Calculated properties

bismuth copper oxytelluride (P4/nmm, tetragonal) by r2SCAN → crystal density 8.826 g/cm3, average nearest-neighbor distance ⟨dNN⟩ 2.501 Å, lattice parameter along the a axis 4.030 Å, cell length c 9.641 Å, mean bond length between the Bi site and its 4 nearest neighbours 2.355 Å; vs experimental value: a = 4.039, c = 9.527 Å (293 K, neutron powder diffraction)
AlTaZrC (P-3m1, trigonal) by PBEsol → formation energy -0.6 eV per atom
SnGe3Se8 (P-4) by PET-MAD-S 1.6 (machine-learned potential) (remark: without LO-TO splitting) → highest Γ-point phonon frequency 298 cm^-1
AgNi5 (Cmmm, orthorhombic) by r2SCAN+rVV10 → atomic volume 11 A^3/atom
GeSnS2Se2 (Cm, monoclinic), cell parameters taken from ZrSnS2Se2 by r2SCAN+rVV10 → calculated bandgap energy 0.7 eV
MoW2NbC4 (Cmm2, orthorhombic) by HSE06 → formation energy -0.2 eV per atom
Pb3ZnSe4 (P4/mmm) by HSE06 (remark: without LO-TO splitting) → highest Γ-point phonon frequency 193 cm^-1
FeAg2Br4 (Cmmm, orthorhombic) by WC (remark: doubtful: it includes the strain energy of another functional's geometry) → formation energy -0.4 eV per atom
PbMgCs2S4 (I-42m, tetragonal) by r2SCAN → formation energy -1.1 eV per atom
Al3InP3As (Pmm2, orthorhombic), (001) biaxial strain, ε = +1.5% by r2SCAN+D3(BJ) → E(ε) − E(0) 3.675 meV per atom, mean in-plane stress σ∥ (positive = tensile) 1.754 GPa
ordered Mg0.75Zn0.25O (R-3m, rhombohedral), uniaxial [1-100] strain of +1.6%, laterally clamped by r2SCAN → average nearest-neighbor distance ⟨dNN⟩ 2.107 Å, min. Zn–1NN distance 2.139 Å, maximum first-shell bond length around zinc 2.158 Å
AlGa4N4Sb (R3m, rhombohedral) by PET-OMAD-S (machine-learned potential) → lowest zone-center optical phonon frequency (negative if imaginary) 22.90 cm^-1
Hf2ScN (P63/mmc) by PET-OMat-S (machine-learned potential) (remark: without LO-TO splitting) → highest Γ-point phonon frequency 476 cm^-1
In4Ag2Y (P4/mmm, tetragonal), cell parameters taken from ScAg2In4 by r2SCAN → e-ph resistivity at 300 K (I ∥ ab) 16.37 μΩ cm, phonon-limited resistivity along the c axis at 300 K 24.69 μΩ cm, λ 0.423, electronic mean free path at T = 300 K 9.463 nm
AlGaB2P4 (Amm2, orthorhombic) by HSE06 → crystal density 3.201 g/cm3, average nearest-neighbor distance ⟨dNN⟩ 2.112 Å, lattice parameter along the a axis 3.483 Å, b 6.960 Å, cell length c 10.37 Å, mean bond length between the P site and its 4 nearest neighbours 2.177 Å
TiVW2N4 (Amm2) by PET-OMAD-S (machine-learned potential) → lowest zone-center optical phonon frequency (negative if imaginary) 168.4 cm^-1
InCs4F5 (I4, tetragonal) by PET-MAD-S 1.6 (machine-learned potential) (remark: without LO-TO splitting) → highest Γ-point phonon frequency 338 cm^-1
VNbTaN3 (Amm2, orthorhombic) by PBEsol → lowest zone-center optical phonon frequency (negative if imaginary) 167.0 cm^-1
ZrFeRhGa (F-43m), +0.75% biaxial strain in the (001) plane by PBEsol → DOS within ~0.2 eV of EF 0.166 states/eV per atom, mean carrier speed at the Fermi energy 2.811 10⁵ m/s, E(ε) − E(0) 1.630 meV per atom, mean in-plane stress σ∥ (positive = tensile) 2.422 GPa
BaHN (I4mm, tetragonal) by PBEsol → atomic volume 17 A^3/atom
Zn4FeMn (P4/mmm, tetragonal), [100] axis strained uniaxially by +1.6% by PBEsol → atomic volume 13 A^3/atom
zinc carbodiimide (I-42d, tetragonal), pressure: 6 GPa by r2SCAN → atomic volume 12 A^3/atom; vs experimental value: ZnCN2 (I-42d) at ambient pressure: volume = 13.16 Å³/atom (293 K, diffraction)
InCdPSe (R3m, rhombohedral) by r2SCAN → lattice parameter along the a axis 4.230 Å, cell length c 21.05 Å, crystal density 5.151 g/cm3, average nearest-neighbor distance ⟨dNN⟩ 2.573 Å
Al5NAs3Sb (Cm, monoclinic) by r2SCAN → formation energy -0.5 eV per atom
Ga3CdLi2Sc6 (Immm, orthorhombic) by r2SCAN → crystal density 4.296 g/cm3, average nearest-neighbor distance ⟨dNN⟩ 2.893 Å, lattice parameter along the a axis 4.788 Å, b 6.785 Å, cell length c 14.40 Å, average nearest-neighbor distance around Cd (CN = 8) 2.950 Å
Pd2V (Immm, orthorhombic) by PBEsol → DOS within ~0.2 eV of EF 0.815 states/eV per atom, mean carrier speed at the Fermi energy 4.068 10⁵ m/s, direction-averaged Drude plasma frequency 5.472 eV, ρ0λ averaged over transport directions 7.564 10⁻¹⁶ Ω m²
NiAuBi2 (P-3m1), on the lattice of NiAuSn2 by LDA → DOS within ~0.2 eV of EF 0.415 states/eV per atom
1T-NbSe2 (P-3m1) by rVV10 → lattice parameter along the a axis 3.525 Å, cell length c 6.326 Å, crystal density 6.120 g/cm3, average nearest-neighbor distance ⟨dNN⟩ 2.641 Å, min. Se–1NN distance 2.641 Å, maximum first-shell bond length around selenium 2.641 Å; vs experimental value: a = 3.53, c = 6.29 Å (1T); NbSe2 (P63/mmc): density = 6.3 g/cm³
gray elemental selenium, +1.6% (11-20) biaxial strain, out-of-plane dimension fixed by r2SCAN+rVV10 → E(ε) − E(0) 2.935 meV per atom, mean in-plane stress σ∥ (positive = tensile) 1.189 GPa
ScYK2Te4 (P2/m, monoclinic) by PBEsol+D3(BJ)-ATM → directionally averaged hole effective mass (harmonic mean) 0.276 m_e, Hill shear modulus 21.68 GPa, Young's modulus E in the Hill approximation 54.15 GPa, isotropic Poisson ratio (VRH) 0.249, polycrystalline P-wave velocity 3.672 km/s, speed of sound (shear waves, polycrystal) 2.124 km/s
SnZn4AuCuLa2Ge (Amm2, orthorhombic) by r2SCAN → calculated bandgap energy 0.0 eV
ZnGa2O4 (Imma) by HSEsol → calculated bandgap energy 3.2 eV